{"formula": "HgBe4Te5", "sg": "I-4, No. 82", "xc": "PET-OMat-S (machine-learned potential)", "shear modulus (Hill average) [GPa]": 29.79, "Young's modulus (Hill average) [GPa]": 74.90, "elastic constant C11 [GPa]": 84.35, "elastic constant C12 [GPa]": 30.63, "elastic constant C13 [GPa]": 37.78, "elastic constant C33 [GPa]": 81.09}
{"formula": "ThPt2", "sg": "Fd-3m, No. 227", "case": "at the lattice parameters of ThIr2", "xc": "PBEsol", "remark": "doubtful: differences from other cells or methods may come from unequal k-meshes, smearings or other settings", "shear modulus (Hill average) [GPa]": 92.73, "Young's modulus (Hill average) [GPa]": 246.4, "elastic constant C11 [GPa]": 337.8, "elastic constant C12 [GPa]": 190.0, "elastic constant C44 [GPa]": 107.9}
{"formula": "SC16 aluminium arsenide", "xc": "PBE+D3(BJ)", "shear modulus (Hill average) [GPa]": 44.02, "Young's modulus (Hill average) [GPa]": 109.6, "elastic constant C11 [GPa]": 127.3, "elastic constant C12 [GPa]": 43.48, "elastic constant C44 [GPa]": 45.51, "observed": "AlAs (F-43m): shear modulus = 42.4 GPa, Young's modulus = 116 GPa"}
{"formula": "GaBP2", "sg": "R3m, No. 160", "case": "at the lattice parameters of AlBP2", "xc": "PET-OMat-S (machine-learned potential)", "shear modulus (Hill average) [GPa]": 70.83, "Young's modulus (Hill average) [GPa]": 172.0, "elastic constant C11 [GPa]": 186.4, "elastic constant C12 [GPa]": 43.99, "elastic constant C13 [GPa]": 49.97, "elastic constant C33 [GPa]": 250.0}
{"formula": "CrFeRh2", "sg": "I4/mmm, No. 139", "xc": "SevenNet-0 (machine-learned potential)", "shear modulus (Hill average) [GPa]": 40.79, "Young's modulus (Hill average) [GPa]": 114.0, "highest zone-centre vibration of the computed cell [cm⁻¹]": 242.6, "energy relative to the Pmmm order [meV/atom]": 10.89, "Poisson's ratio (Hill average)": 0.397}
{"formula": "RuPtNi2Al8", "sg": "C2", "xc": "PET-OMat-S (machine-learned potential)", "shear modulus (Hill average) [GPa]": 46.29, "Young's modulus (Hill average) [GPa]": 118.3}
{"formula": "gallium monoarsenide", "case": "at the lattice parameters of GaP", "xc": "PBE", "shear modulus (Hill average) [GPa]": 44.62, "Young's modulus (Hill average) [GPa]": 117.5, "elastic constant C11 [GPa]": 145.7, "elastic constant C12 [GPa]": 87.48, "elastic constant C44 [GPa]": 59.41, "observed": "unstrained GaAs (F-43m): shear modulus = 46.6 GPa, Young's modulus = 116 GPa; unstrained GaAs (cubic, F-43m): C11 = 119 GPa (298 K); unstrained GaAs (zinc blende, F-43m): C12 = 53.8 GPa (300 K); unstrained GaAs (β-ZnS type, F-43m): C44 = 59.44 GPa (single crystal, 298 K)"}
{"formula": "MnPt3O8", "sg": "C2/m, No. 12", "xc": "MACE-MPA-0 (machine-learned potential)", "shear modulus (Hill average) [GPa]": 71.59, "Young's modulus (Hill average) [GPa]": 183.1}
{"formula": "yttrium(III) phosphide", "sg": "P63/mmc, No. 194", "xc": "PET-MAD-S 1.6 (machine-learned potential)", "shear modulus (Hill average) [GPa]": 22.47, "Young's modulus (Hill average) [GPa]": 60.52, "energy relative to the rocksalt structure [meV/atom]": 245.3, "Poisson's ratio (Hill average)": 0.347}
{"formula": "wurtzite indium monoantimonide", "sg": "P63mc, No. 186", "xc": "MACE-MPA-0+D3(BJ) (machine-learned potential)", "shear modulus (Hill average) [GPa]": 17.65, "Young's modulus (Hill average) [GPa]": 46.73, "elastic constant C11 [GPa]": 68.61, "elastic constant C12 [GPa]": 38.83, "elastic constant C13 [GPa]": 25.10, "elastic constant C33 [GPa]": 81.76, "observed": "InSb (F-43m): shear modulus = 22.1 GPa (isotropic average of measured elastic constants); InSb (zincblende, F-43m): Young's modulus = 61.9 GPa (isotropic polycrystal average)"}
{"formula": "NbZr3O8", "sg": "R-3m", "xc": "SevenNet-0 (machine-learned potential)", "shear modulus (Hill average) [GPa]": 87.84, "Young's modulus (Hill average) [GPa]": 232.3, "elastic constant C11 [GPa]": 328.3, "elastic constant C12 [GPa]": 142.6, "elastic constant C13 [GPa]": 179.2, "elastic constant C33 [GPa]": 299.6}
{"formula": "TiMoN2", "sg": "P63/mmc", "xc": "SevenNet-l3i5 (machine-learned potential)", "shear modulus (Hill average) [GPa]": 89.66, "Young's modulus (Hill average) [GPa]": 240.6, "elastic constant C11 [GPa]": 395.4, "elastic constant C12 [GPa]": 227.6, "elastic constant C13 [GPa]": 113.4, "elastic constant C33 [GPa]": 584.9}
{"formula": "BaHgO2", "sg": "R-3m", "xc": "PBEsol", "shear modulus (Hill average) [GPa]": 12.09, "Young's modulus (Hill average) [GPa]": 33.68, "elastic constant C11 [GPa]": 64.36, "elastic constant C12 [GPa]": 31.46, "elastic constant C13 [GPa]": 45.01}
{"formula": "zinc-blende mercury(II) selenide", "sg": "F-43m, No. 216", "xc": "revPBE+D3(BJ)", "shear modulus (Hill average) [GPa]": 10.60, "Young's modulus (Hill average) [GPa]": 29.67, "elastic constant C11 [GPa]": 55.57, "elastic constant C12 [GPa]": 45.71, "elastic constant C44 [GPa]": 17.60, "Poisson's ratio (Hill average)": 0.399, "observed": "shear modulus = 14.8 GPa (isotropic average of measured elastic constants), C11 = 69 GPa (0 K, 10 MHz ultrasonic pulse-echo), C12 = 51 GPa (single crystal), C44 = 22.01 GPa (300 K, 10 MHz ultrasonic pulse-echo), Poisson's ratio = 0.361 (isotropic average of measured elastic constants)"}
{"formula": "Ge5C3", "sg": "P-43m, No. 215", "xc": "LDA", "shear modulus (Hill average) [GPa]": 98.97, "Young's modulus (Hill average) [GPa]": 241.1, "elastic constant C11 [GPa]": 241.1, "elastic constant C12 [GPa]": 93.28, "elastic constant C44 [GPa]": 120.3, "Poisson's ratio (Hill average)": 0.218}
{"formula": "ordered Sn0.25Ge0.5Si0.25O2", "sg": "C2, No. 5", "xc": "MACE-MPA-0 (machine-learned potential)", "shear modulus (Hill average) [GPa]": 22.22, "Young's modulus (Hill average) [GPa]": 45.80}
{"formula": "IrSTe", "sg": "Cm, No. 8", "xc": "PET-OMat-S (machine-learned potential)", "shear modulus (Hill average) [GPa]": 42.33, "Young's modulus (Hill average) [GPa]": 110.5}
{"formula": "Sr2NbSnO6", "sg": "P4/mmm, No. 123", "xc": "MACE-MPA-0 (machine-learned potential)", "shear modulus (Hill average) [GPa]": 70.47, "Young's modulus (Hill average) [GPa]": 179.1, "elastic constant C11 [GPa]": 260.8, "elastic constant C12 [GPa]": 61.09, "elastic constant C13 [GPa]": 66.94, "elastic constant C33 [GPa]": 262.0}
{"formula": "ordered In0.8Al0.2N", "sg": "R3m, No. 160", "xc": "PET-OMAD-S (machine-learned potential)", "shear modulus (Hill average) [GPa]": 55.07, "Young's modulus (Hill average) [GPa]": 146.1, "elastic constant C11 [GPa]": 223.8, "elastic constant C12 [GPa]": 99.41, "elastic constant C13 [GPa]": 87.36, "elastic constant C33 [GPa]": 270.5}
{"formula": "La4Y2O9", "sg": "R3", "xc": "r²SCAN", "shear modulus (Hill average) [GPa]": 37.44, "Young's modulus (Hill average) [GPa]": 102.3, "elastic constant C11 [GPa]": 217.3, "elastic constant C12 [GPa]": 135.9, "elastic constant C13 [GPa]": 85.96}
{"formula": "zinc-blende SiGe", "sg": "F-43m", "xc": "MACE-MPA-0 (machine-learned potential)", "shear modulus (Hill average) [GPa]": 42.90, "Young's modulus (Hill average) [GPa]": 108.1, "energy relative to the Pmc21 structure [meV/atom]": 16.44}
{"formula": "ordered PbS0.125Te0.875", "sg": "Pmmm, No. 47", "xc": "PET-OMAD-S (machine-learned potential)", "shear modulus (Hill average) [GPa]": 20.77, "Young's modulus (Hill average) [GPa]": 54.44}
{"formula": "HfPtSe4", "sg": "P2/m, No. 10", "xc": "PET-OMat-S+D3(BJ) (machine-learned potential)", "shear modulus (Hill average) [GPa]": 19.18, "Young's modulus (Hill average) [GPa]": 49.13}
{"formula": "indium monoiodide", "sg": "Cmcm, No. 63", "xc": "PBEsol", "shear modulus (Hill average) [GPa]": 11.18, "Young's modulus (Hill average) [GPa]": 28.49}
{"formula": "TaCr3Si4", "sg": "R3, No. 146", "xc": "MACE-MPA-0 (machine-learned potential)", "shear modulus (Hill average) [GPa]": 86.57, "Young's modulus (Hill average) [GPa]": 224.6, "elastic constant C11 [GPa]": 279.6, "elastic constant C12 [GPa]": 119.7, "elastic constant C13 [GPa]": 130.0, "elastic constant C33 [GPa]": 354.8}
{"formula": "Mn2NiCd", "sg": "P4/mmm, No. 123", "xc": "PET-OMat-S (machine-learned potential)", "shear modulus (Hill average) [GPa]": 43.18, "Young's modulus (Hill average) [GPa]": 112.6, "elastic constant C11 [GPa]": 133.3, "elastic constant C12 [GPa]": 58.77, "elastic constant C13 [GPa]": 87.85, "elastic constant C33 [GPa]": 130.2}
{"formula": "1T-platinum(IV) selenide", "xc": "rev-vdW-DF2", "shear modulus (Hill average) [GPa]": 37.16, "Young's modulus (Hill average) [GPa]": 92.36, "elastic constant C11 [GPa]": 177.0, "elastic constant C12 [GPa]": 58.72, "elastic constant C13 [GPa]": 36.98, "elastic constant C33 [GPa]": 46.71, "observed": "PtSe2 (layered, P-3m1): C33 = 31.8 GPa (film, low-frequency Raman and coherent phonon spectroscopy)"}
{"formula": "ErZnPb", "sg": "F-43m, No. 216", "xc": "SevenNet-l3i5 (machine-learned potential)", "remark": "not the ground state", "shear modulus (Hill average) [GPa]": 18.24, "Young's modulus (Hill average) [GPa]": 50.07, "elastic constant C11 [GPa]": 106.4, "elastic constant C12 [GPa]": 44.69, "elastic constant C44 [GPa]": 12.65}
{"formula": "GaAl2F9", "sg": "P-3m1, No. 164", "xc": "PET-MAD-S 1.6 (machine-learned potential)", "shear modulus (Hill average) [GPa]": 72.89, "Young's modulus (Hill average) [GPa]": 184.0, "elastic constant C11 [GPa]": 219.9, "elastic constant C12 [GPa]": 68.62, "elastic constant C13 [GPa]": 97.26, "elastic constant C33 [GPa]": 195.1}
{"formula": "ScCu2InO4", "sg": "P-3m1, No. 164", "xc": "MACE-MPA-0 (machine-learned potential)", "shear modulus (Hill average) [GPa]": 36.15, "Young's modulus (Hill average) [GPa]": 98.80, "elastic constant C11 [GPa]": 175.5, "elastic constant C12 [GPa]": 71.13, "elastic constant C13 [GPa]": 86.01, "elastic constant C33 [GPa]": 316.1}
{"formula": "GaB3N3P", "sg": "Cm, No. 8", "xc": "MACE-MPA-0+D3(BJ) (machine-learned potential)", "shear modulus (Hill average) [GPa]": 45.60, "Young's modulus (Hill average) [GPa]": 115.6, "Poisson's ratio (Hill average)": 0.267}
{"formula": "NiCuAl2", "sg": "P4/mmm, No. 123", "xc": "PET-OMat-S (machine-learned potential)", "shear modulus (Hill average) [GPa]": 55.81, "Young's modulus (Hill average) [GPa]": 147.4, "elastic constant C11 [GPa]": 170.0, "elastic constant C12 [GPa]": 123.2, "elastic constant C13 [GPa]": 121.0, "elastic constant C33 [GPa]": 163.5}